Simulation summary

Formula & Symmetry & System & Theory & Remark & Result & experiment \\
\hline
hexagonal Gd$_{2}$O$_{3}$(0001) & P$\bar{3}$m1 & 11.5 Å slab & r²SCAN & - & largest atomic spin magnetic moment 6.750 μB & - \\
Bi4AsTe4Cl & C2/m & - & PET-OMat-S+D3(BJ) (machine-learned potential) & - & mean atomic volume 31.4 Å³/atom & - \\
TaNbCN & P3 & neutral niobium vacancy (6-fold site), 36 atoms per supercell, pure elements as reference & SevenNet-l3i5 (machine-learned potential) & - & E$_{form}$ 4.87 eV & - \\
Cd$_{3}$Zn$_{3}$S$_{4}$Se$_{2}$ & P3m1 & bismuth substitutional on cadmium (site 2 of 3), sublattice concentration 1/9 & DFT-LDA & doubtful: the moment doesn't fit the electron count, so bands are partly filled on this k-mesh & net spin magnetisation per cell 0.777 μB; largest atomic spin magnetic moment 0.294 μB & - \\
Pt$_{3}$CuAl$_{4}$ & R3 & lithium substitutional on copper, sublattice concentration 1/4 & r²SCAN & doubtful & DOS within ~0.4 eV of E$_{F}$ 0.210 states/eV per atom & - \\
C14 YOs2 & P63/mmc & - & MACE-MPA-0 (machine-learned potential) & - & formation energy -0.30 eV atom⁻¹ & formation enthalpy = -74.4 kJ/mol (powder, direct synthesis calorimetry at 1473 K) \\
PdNiGe$_{2}$(100) & Pmn2$_{1}$ & 3.5 Å slab & SevenNet-l3i5 (machine-learned potential) & - & surface energy per unit area 0.71 J m-2 & - \\
Ti$_{3}$Ir$_{3}$GeSi$_{2}$ & P3 & neutral iridium-on-silicon antisite (next to 6 Ir and 3 Ti), 27-atom supercell & r²SCAN & - & DOS within ~0.4 eV of E$_{F}$ 0.523 states/eV per atom & - \\
B$_{2}$NP & R3m & - & r²SCAN & - & electron effective mass m* 0.40 m_e & - \\
Au$_{3}$In(100) & Pmmn & 7.1 Å slab & DFT-LDA & - & DOS within ~0.2 eV of E$_{F}$ 0.463 states/eV per atom & - \\
LiSc$_{3}$ & Pm$\bar{3}$m & - & PET-OMat-S (machine-learned potential) & doubtful: the cell and its end members may not have kept one structure & mixing enthalpy (reference states: Sc and Li, both in space group Fm$\bar{3}$m) 175.1 meV per atom & - \\
K$_{2}$SnAs$_{2}$ & C2/c & - & r²SCAN & - & lattice parameter along the a axis 10.03 Å; length of lattice vector b 13.52 Å; c lattice constant 6.926 Å & - \\
Ta2WMo2 & Fmmm & (010) surface, 6.9 Å film & PET-OMAD-S (machine-learned potential) & - & surface energy per unit area 2.94 J m-2 & - \\
ordered GaSe$_{0.5}$S$_{0.5}$ & R3m & freestanding sheet, thickness of 4 layers & PBE+rVV10L & doubtful & ionization potential 5.83 eV & - \\
MgSiN$_{2}$ & - & (110)-oriented film, ca. 10 Å thick, in the ordered crystal's own setting, outermost Mg sites occupied by Ge & DFT-LDA & - & ionization potential 5.67 eV & - \\
ordered Zn$_{0.25}$Cd$_{0.75}$Te & P$\bar{4}$3m & - & bond-order (force field) & - & max. Γ phonon freq. (computed cell) 219.9 cm⁻¹; ΔH$_{mix}$ relative to ZnTe (F$\bar{4}$3m) and CdTe (F$\bar{4}$3m) 10.14 meV per atom & - \\